Computed values

CrFeCo4Al2 (R-3m) / r²SCAN / volume: 11 Å³ per atom
Ba2Mg2Sb3 (C2/m), +0.5% uniaxial strain along [001] / r²SCAN / volume: 35 Å³ per atom
Ni4SiGe3 (Pm), -1.5% (010) biaxial strain / LDA / volume: 12 Å³ per atom
Zn3S2Se (P-4m2) / Stillinger-Weber (force field) / volume: 21 Å³ per atom
MgCu2Zn3Si2 (P3m1) / r²SCAN / volume: 15 Å³ per atom
Ca2LaInSi (I4mm) / r²SCAN / volume: 30 Å³ per atom
Sn3Ge2Si7 (Cm), uniaxial [001] strain of +1.2% / PET-OMat-S (machine-learned potential) / volume: 24 Å³ per atom
Co2Sn3Pb (Fmm2) / r²SCAN / volume: 19 Å³ per atom
GaSb (Pa-3) / PET-OMAD-S (machine-learned potential) / volume: 26 Å³ per atom
Nb2GaC MAX phase, uniaxial [11-20] strain of +1.6% / r²SCAN / volume: 15 Å³ per atom
infinite-layer SrCuO2, -2.4% (100) biaxial strain / r²SCAN / volume: 13 Å³ per atom
cooperite (PtS), +0.75% (001) biaxial strain / PET-OMAD-S (machine-learned potential) / volume: 18 Å³ per atom [measured: unstrained PtS (P42/mmc): volume = 18.36 Å³/atom (diffraction)]
Cs2HfClBr5 (I4mm) / PET-MAD-S 1.6 (machine-learned potential) / volume: 36 Å³ per atom
Cu2ZnO4 (I41/amd) / r²SCAN / volume: 11 Å³ per atom
ScCr2Ge2 (I4/mmm), -1% (001) biaxial strain / HSE06 / volume: 17 Å³ per atom
CrB-type ZrSi / LDA / volume: 17 Å³ per atom [measured: volume = 17.49 Å³/atom (diffraction)]
Ti4ZrTe10 (P-3m1) / optPBE-vdW / volume: 29 Å³ per atom
V4N (Pm-3m), -0.5% (110) biaxial strain / PBEsol / volume: 12 Å³ per atom
Sn5Ge3O8 (P4mm), P4mm configuration, 50% heteroatomic pairs / r²SCAN+rVV10 / volume: 16 Å³ per atom
LuBiO4 (P2_1/c) / MACE-MPA-0 (machine-learned potential) / volume: 14 Å³ per atom
Mg6SnO8 (Fm-3m) / r²SCAN / volume: 10 Å³ per atom
Hf3TiC2S2 (P-3m1) / PET-OMAD-S (machine-learned potential) / volume: 14 Å³ per atom
W2MoCo3 (Pmm2) / HISS / volume: 13 Å³ per atom
CdHg3Mg4S2Se6 (Cm), uniaxial [010] strain of -1% / HSE06 / volume: 27 Å³ per atom